Br1 Cs1 F2 Tl1 in Imm2, No. 44; MACE-MPA-0+D3(BJ) (machine-learned potential); average volume per atom: 27.8 Å3/atom
gallium aluminum arsenide Ga2AlAs3 in I-4m2, No. 119, +3% equibiaxial strain in (001); PBEsol+D3(BJ); average volume per atom: 23.0 Å3/atom
Mg-Ni compound Mg4Ni3 in C2/m, No. 12, -3% equibiaxial strain in (001); MACE-MPA-0 (machine-learned potential); average volume per atom: 16.1 Å3/atom
Se1 Sn1 Te1 in P63mc, No. 186, pressure: 0.5 GPa; DFT-LDA; average volume per atom: 26.4 Å3/atom
Ti-V-Cu compound Ti2VCu3 in P3m1, No. 156, pressure: 2 GPa; DFT-LDA; average volume per atom: 12.5 Å3/atom
ordered MnSe0.5Te0.5 in P-6m2, No. 187; MACE-MPA-0 (machine-learned potential); average volume per atom: 21.8 Å3/atom
Mo-Cu compound MoCu in R-3m, No. 166; DFT (PBEsol); average volume per atom: 13.7 Å3/atom
ZrMoN2 in R-3m; DFT (PBEsol); average volume per atom: 10.8 Å3/atom
bismuth manganese oxide Bi2Mn2O7 in C2/m, No. 12; PBE+U; average volume per atom: 16.4 Å3/atom
rock-salt InN in Fm-3m, No. 225; DFT (PBEsol); average volume per atom: 12.5 Å3/atom; vs expt.: InN (P63mc): volume 15.39 Å³/atom (diffraction)
tantalum molybdenum nitride TaMo2N3 in P63/mmc, No. 194; r2SCAN meta-GGA; average volume per atom: 10.2 Å3/atom
I6 O18 Tl2 V1 in P-1, No. 2; PBE+U; average volume per atom: 17.0 Å3/atom
Pb2FeNbO6 in P4/mmm, +0.5% biaxial strain in the (100) plane; SevenNet-0 (machine-learned potential); average volume per atom: 13.4 Å3/atom
wurtzite AlAs in P63mc; RPBE; average volume per atom: 24.1 Å3/atom; vs expt.: AlAs (F-43m): volume 22.67 Å³/atom (diffraction)
monoclinic GaInO3 in C2/m, No. 12; SevenNet-0+D3(BJ) (machine-learned potential); average volume per atom: 12.6 Å3/atom; vs expt.: GaInO3 (P63/mmc): volume 11.42 Å³/atom (diffraction)
ordered Hg0.5Zn0.5S0.5Se0.5 in P3m1, No. 156, -1.5% equibiaxial strain in (0001); SevenNet-0 (machine-learned potential); average volume per atom: 24.8 Å3/atom